Simulation summary

TiCrNiAl (space group F-43m, no. 216) | PET-OMat-S (machine-learned potential) | volume 13 Å³/atom
SrPbSe$_{2}$ (space group R-3m, no. 166) | RS-DDH | calculated band gap 2.1 eV
Na$_{2}$HgSiS$_{4}$ (space group I-42m, no. 121) | DFT (LDA) | volume 23 Å³/atom
Ti$_{2}$YS (space group R3m, no. 160) | hybrid DFT (HSE06) | formation energy -0.6 eV/atom
KNaAu2Te2 (space group Amm2), on the lattice of KNaAu2Se2 | DD-r2SCANH | calculated smallest direct gap 2.722 eV
SrCa$_{4}$CdSe$_{6}$ (space group C2/m, no. 12), -2.4% biaxial strain in the (010) plane | hybrid DFT (HSE06) | calculated smallest direct gap 2.928 eV
vacancy-ordered double perovskite cesium hexachlorotellurate (space group Fm-3m, no. 225) | SCAN | volume 32 Å³/atom; vs experiment: volume 31.69 Å³/atom (diffraction)
A15 Nb$_{3}$Au | WC | density of states within about 0.4 eV of the Fermi level 1.179 states/eV per atom
A15 V$_{3}$Ir, -3% uniaxial strain along [001] | hybrid DFT (HSE06) | density of states within about 0.2 eV of the Fermi level 0.344 states/eV per atom | energy relative to the unstrained cell 18.10 meV/atom | uniaxial stress, positive in tension -14.88 GPa
TiRu$_{2}$RhAl$_{2}$ (space group P4mm, no. 99) | DFT (PBEsol) | density of states within about 0.2 eV of the Fermi level 0.340 states/eV per atom | shear modulus (Hill average) 116.1 GPa | Young's modulus (Hill average) 296.5 GPa | elastic constant C11 394.1 GPa | elastic constant C12 133.2 GPa | elastic constant C13 138.2 GPa
In$_{5}$PN$_{2}$Sb$_{2}$ (space group C2/m, no. 12) | DFT (PBEsol) | lowest optical phonon at the zone centre (negative if imaginary) -43.36 cm⁻¹
Zn2HgSeTe2 (space group Cm) | hybrid DFT (HSE06) | mean distance from the Zn site to its 4 nearest neighbours 2.603 Å
ordered CsNbTe₀.₅S₀.₅Se₂ (space group P1) | DFT (r2SCAN) | shear modulus (Hill average) 7.41 GPa | Young's modulus (Hill average) 19.07 GPa | Poisson's ratio (Hill average) 0.286 | longitudinal speed of sound in a polycrystal 2.372 km/s | transverse speed of sound in a polycrystal 1.298 km/s | elastic Debye temperature 131.7 K
Si$_{2}$O$_{3}$ (silicon sesquioxide) (space group P2$_{1}$/c, no. 14) | ωB97X | calculated smallest direct gap 6.674 eV
ScCu$_{3}$ (space group Fm-3m, no. 225), on the lattice of ScZn3 | WC | density of states within about 0.2 eV of the Fermi level 0.674 states/eV per atom | mean Fermi velocity 5.105 10⁵ m/s
Sn$_{2}$Ge$_{3}$SiN$_{8}$ (space group R3m, no. 160), +1.5% uniaxial strain along [0001] | DFT (PBEsol) (remark: without LO-TO splitting) | highest zone-center phonon frequency 862 cm-1
Ba$_{4}$H$_{4}$At$_{3}$I (space group I4mm, no. 107) | DFT (PBEsol) | bulk modulus 27 GPa
tetragonal zircon BiVO4 (space group I41/amd), +3% uniaxial strain along [001] | DFT (PBEsol) | energy relative to the unstrained cell 7.793 meV/atom | uniaxial stress, positive in tension 5.750 GPa
CaZrO$_{3}$ (calcium zirconium oxide) (space group Pm-3m, no. 221), on the lattice of CaGeO3 | DFT (r2SCAN) | lowest optical phonon at the zone centre (negative if imaginary) -356.4 cm⁻¹
Au$_{2}$BrI (space group P4$_{2}$cm, no. 101) | HSE06+D3(BJ) (remark: doubtful: it relaxed to a cell whose proportions differ from the given one's by over 8%; without LO-TO splitting) | highest zone-center phonon frequency 237 cm-1
Zr$_{2}$TiCu (space group P4/mmm, no. 123) | DFT (r2SCAN) | elastic constant C13 96.27 GPa | elastic constant C33 151.4 GPa | elastic constant C44 63.36 GPa | Poisson's ratio (Hill average) 0.317 | longitudinal speed of sound in a polycrystal 5.204 km/s | transverse speed of sound in a polycrystal 2.697 km/s
hexagonal Pd2Ge (space group P-62m), -2% biaxial strain in the (0001) plane | LAK | volume 16 Å³/atom
CaIrSn (space group P4/nmm, no. 129), +1.5% biaxial strain in the (001) plane | hybrid DFT (HSE06) | lowest optical phonon at the zone centre (negative if imaginary) 89.34 cm⁻¹
Sr$_{2}$HfO$_{4}$ (space group Pbam, no. 55) | DFT (r2SCAN) | density 6.677 g/cm³ | mean distance to the nearest neighbour 2.209 Å | lattice constant a 6.047 Å | lattice constant b 10.25 Å | lattice constant c 3.352 Å | mean distance from the O site to its first shell of neighbours 2.129 Å